When NaPO3 [R-3c] is calculated with SevenNet-0 (machine-learned potential), the atomic volume is 14.6 Å^3/atom. In experiments on NaPO3 (P21/c), the volume is 13.00 Å³/atom (diffraction).